{"formula": "(10-10)-oriented PdCa3Ba surface", "sg": "P6_3/mmc", "case": "thickness t = 14.1 Å", "xc": "optB88-vdW", "density of states N(E) averaged over approximately EF ± 0.2 eV [states/eV per atom]": 0.824}
{"formula": "(100)-oriented Ni4Pt4Co surface", "sg": "I4/mmm", "case": "thickness t = 11.9 Å", "xc": "r²SCAN", "density of states N(E) averaged over approximately EF ± 0.2 eV [states/eV per atom]": 0.898, "spin polarisation near the Fermi level [%]": -58.62, "maximum atom-resolved spin moment [μ_B]": 2.225}
{"formula": "TiHf3S4Se4", "sg": "Cm", "xc": "HSE03", "remark": "doubtful", "CBM effective mass [m_0]": 0.63}
{"formula": "SnInMg2Sr", "sg": "I4mm", "xc": "r²SCAN", "atomic volume [Å3/atom]": 27.9}
{"formula": "NiNbHfSi2", "sg": "C2/m", "case": "cobalt replacing nickel, substituted fraction x = 1/6", "xc": "GAM", "density of states N(E) averaged over approximately EF ± 0.4 eV [states/eV per atom]": 0.526}
{"formula": "CaMnRhP2", "sg": "I-4m2", "case": "(100) surface, 3.9 Å film", "xc": "GGA-PBEsol", "E_surf [J/m²]": 1.67}
{"formula": "Nb3HfCa4N8", "sg": "R-3m", "xc": "GGA-PBEsol", "formation energy from the elements [eV per atom]": -1.42}
{"formula": "copper cadmium tin sulphide", "sg": "Fmm2", "experiment": "Cu2CdSnS4 (I-42m): band gap = 1.38 eV", "xc": "HSE", "computed band gap Eg [eV]": 1.23}
{"formula": "Pt3Pd2Zn4", "sg": "P-3m1", "case": "neutral Pd vacancy, 36-atom cell", "xc": "r2SCAN+SOC", "density of states N(E) averaged over approximately EF ± 0.4 eV [states/eV per atom]": 0.314}
{"formula": "(100)-oriented In2CuAgSe4 surface", "sg": "I-42m", "case": "thickness t = 5.9 Å", "xc": "HSEsol", "remark": "doubtful: it includes the strain energy of another functional's geometry", "E_surf [J/m²]": 0.83}
{"formula": "ZnCu2Zr", "sg": "Fm-3m", "case": "neutral copper monovacancy, 32 atoms per supercell, pure elements as reference", "xc": "PET-OMat-S (machine-learned potential)", "formation enthalpy [eV]": 0.80}
{"formula": "Sc4CN", "sg": "P2/m", "case": "neutral carbon monovacancy, 24 atoms per supercell", "xc": "GGA-PBEsol", "mean radial displacement of the defect's first coordination shell (positive outward) [Å]": 0.066, "greatest distance moved by any host atom [Å]": 0.078}
{"formula": "Zn4SSe2Te", "sg": "I-4", "case": "neutral selenium monovacancy (site 1 of 2), 32 atoms per supercell", "xc": "SCAN+rVV10", "computed widest band gap in the vicinity of the Fermi level [eV]": 1.312, "computed E_LUMO − E_HOMO [eV]": 1.312}
{"formula": "Zr6C5", "sg": "C2/m", "xc": "HSE", "remark": "doubtful: it includes the strain energy of another functional's geometry", "formation energy from the elements [eV per atom]": -1.00}
{"formula": "Ga4CuPt2Ba", "sg": "R-3m", "case": "neutral antisite platinum on the gallium sublattice (10-fold site), 32 atoms per supercell, pure elements as reference", "xc": "GGA-PBEsol", "formation enthalpy [eV]": 0.15}
{"formula": "PdSeO3", "case": "H substituting for O (3-fold site) in a sheet, 1 in 18", "xc": "vdW-DF-C09", "remark": "doubtful", "M_tot per cell [μ_B]": 0.333, "maximum atom-resolved spin moment [μ_B]": 0.095}
{"formula": "(001)-oriented W6V5Ti surface", "sg": "Immm", "case": "thickness t = 13.0 Å", "xc": "PET-OMAD-S (machine-learned potential)", "E_surf [J/m²]": 3.11}
{"formula": "γ-Nb4N3", "sg": "I4/mmm", "case": "magnesium replacing niobium (5-fold site), 25% Mg-doped", "xc": "r2SCAN-L", "density of states N(E) averaged over approximately EF ± 0.4 eV [states/eV per atom]": 0.308}
{"formula": "Ge5Si", "sg": "P21/m", "case": "(010) surface, 8.0 Å film, hydrogen-capped", "xc": "HISS", "VBM depth below vacuum [eV]": 5.03}
{"formula": "SnLa2CaN", "sg": "P4/mmm", "case": "neutral tin monovacancy, 30 atoms per supercell", "xc": "r²SCAN", "mean radial displacement of the defect's first coordination shell (positive outward) [Å]": 0.043, "greatest distance moved by any host atom [Å]": 0.084}
{"formula": "Cr3Ti3CN5", "sg": "P3m1", "case": "boron replacing nitrogen (site 1 of 5), substituted fraction x = 1/20", "xc": "r²SCAN", "remark": "not the ground state; doubtful", "M_tot per cell [μ_B]": 32.22}
{"formula": "AgCu8In3", "sg": "Cm", "case": "neutral In vacancy (next to 1 Ag, 12 Cu and 3 In), 36-atom cell, from the pure elements", "xc": "LDA", "remark": "doubtful: it includes the strain energy of another functional's geometry", "formation enthalpy [eV]": 1.36}
{"formula": "CoNiAl3", "sg": "Imm2", "xc": "MACE-MPA-0 (machine-learned potential)", "formation energy from the elements [eV per atom]": -0.31}
{"formula": "RuTaLiSi", "sg": "F-43m", "xc": "vdW-DF-cx", "CBM effective mass [m_0]": 0.34}